DFT results

Task: estimate the rev-vdW-DF2 result for BSe [R-3m].
Answer: calculated band gap 1.72 eV

Task: estimate the hybrid DFT (HSE06) result for hexagonal dilithium peroxide (+1.5% uniaxial strain along [1-100]).
Answer: calculated band gap 4.61 eV
Measurements on unstrained LiO (P63/mmc) find an optical gap of 3.0 eV (powder, 295 K, UV/Vis diffuse reflectance).

Task: estimate the hybrid DFT (HSE06) result for Fr9Bi2Sb [Immm, #71].
Answer: calculated band gap 0.18 eV

Task: estimate the r2SCAN+D3(BJ) result for stibnite (diantimony trisulfide).
Answer: calculated band gap 1.47 eV
Experiment gives it a band gap of 1.7 eV (orthorhombic, 300 K).